crystal & symmetry & functional & result & lab value \\
\hline
Ga2Mn & C2/m & r2SCAN+rVV10 & net moment 0.0 μB per atom & - \\
MoAl4 & Im-3m & DFT (r2SCAN) & energy of formation -0.1 eV per atom & - \\
Ir2LaRuSi2 & Imma & DFT (r2SCAN) & energy of formation -0.9 eV per atom & - \\
C14 Co2Ta & P63/mmc & DFT (r2SCAN) & largest atomic moment 1.70 μB; magnetisation 0.96 T; size of the spin polarisation at Fermi level 10 %; lead of parallel spins over the best other order 2 meV per magnetic atom & - \\
FeO3V & Cc & r2SCAN+U & volume 10 Å³ per atom & - \\
HMoNiO5 & P-1 & r2SCAN+U & volume 12 Å³ per atom & - \\
PtPoO4 & P21/c & r2SCAN+rVV10 & density 10.93 g/cm³; energy above competing phases 26 meV/atom; cohesive energy 4.22 eV/atom & - \\
ordered Cs0.5Rb0.5I & R-3m & DFT (r2SCAN) & net moment 0.0 μB per atom & - \\
Al8Mo3 & C2/m & DFT (PBE) & energy of formation -0.3 eV per atom & - \\
P2Se6TlY & P21 & HSEsol & net moment 0.0 μB per atom & - \\
LiO4TiV & C2/m & r2SCAN+U & energy of formation -2.8 eV per atom & - \\
Ca9Sb2Si3 & Pnma & DFT (r2SCAN) & net moment 0.0 μB per atom & - \\
Ba3Cl2Ga2O5 & I4/mmm & DFT (r2SCAN) & share of O p in the valence edge 95 % & - \\
MoO6Ra3 & C2/m & DFT (r2SCAN) & density 8.03 g/cm³; energy above competing phases 6 meV/atom; cohesive energy 5.37 eV/atom & - \\
chromium(II,III) fluoride & C2/m & r2SCAN+U & volume 14 Å³ per atom & Cr2F5 (C2/c): volume = 12.87 Å³/atom (diffraction) \\
B6ScV2 & P6/mmm & DFT (PBE) & net moment 0.0 μB per atom & - \\